First-principles data

compound, space group, system, functional, result, lab value
D03 Fe3Co, -, -, "phonons alone in PBEsol, with the spins held in order, at 300 K", phonon-limited electron mean free path at 300 K 23.4 nm; resistivity due to electron-phonon scattering at 300 K 5.67 μΩ·cm, -
trigonal LiSrLaF6, P3, "wavelength: 193, thickness: 1000, diameter: 30, bias: 2, gap: HSE06, bands: hse06", "a photodiode's simulation (drift-diffusion, with HSE06's gap and carriers and r2SCAN's spectrum)", quantum efficiency at a wavelength of 193 nm 0.00 %; bandwidth-efficiency product (BEP) 0.00 GHz, -
thortveitite-type Cd2As2O7, C2/m, -, PBE0, cell volume per atom 13.8 Å³ per atom, "volume 13.55 Å³/atom (293 K, diffraction)"
cubic Os2NbGa, Fm-3m, -, r2SCAN, heat of formation -0.31 eV per atom, -
TaW, Imma, -, r2SCAN, "bandwidth of hyperbolic dispersion 0.00 eV; CIE 1976 a,b chroma 2; perceptual lightness L* 78; colour coordinate a* 1; b* color value (+ yellow, − blue) 2; lowest plasma energy Ep over electric-field directions 5.73 eV", -
HoMgIn, P-62m, -, r2SCAN, ρph(300 K) along the most conductive axis 19.44 μΩ·cm, -
orthorhombic ZrPtGe, Pnma, (112) face, r2SCAN, work function 4.41 eV, -
monoclinic CuNbTe2, P21/m, -, rev-vdW-DF2, ρ_calc 7.64 g cm⁻³; decomposition energy ΔEd (compound minus competing phases) 26 meV/atom; DOS at EF 0.35 per eV per atom, -
chalcopyrite lithium gallium telluride, I-42d, -, r2SCAN's bands fitted to HSE06's (with spin-orbit coupling), "electronic band gap used (HSE06 hybrid functional, spin-orbit effects included) 2.23 eV", -
rhombohedral Ba2Zr7O16, R-3, -, HSE06, "BTE-calculated a-axis lattice thermal conductivity κL at T = 300 K at the HSE06 level 4.32 W/(m K); κL along b at 300 K (BTE, HSE06) 4.32 W/(m K); lattice thermal conductivity along the c axis at 300 K (BTE, HSE06) 5.66 W/(m K); phonon mean free path at which the normalized cumulative κL reaches 0.5 (BTE with HSE06, T = 300 K) 33.1 nm; directionally averaged lattice thermal conductivity κL of the isotopically pure crystal at 300 K from the HSE06 phonon BTE 4.78 W/(m K); four-phonon scattering rate normalized to the total rate for heat-carrying phonons at 300 K (BTE at the HSE06 level) 4.4 %", -
tetragonal HgPb2Bi2, I4/mmm, -, r2SCAN+rVV10, ρ_calc 9.41 g cm⁻³; decomposition energy ΔEd (compound minus competing phases) 120 meV/atom; cohesive energy per atom 2.29 eV per atom; DOS at EF 0.34 per eV per atom, -
tetragonal NaAlSi2N4, I-4, -, r2SCAN, net spin moment 0.00 μ_B/atom, -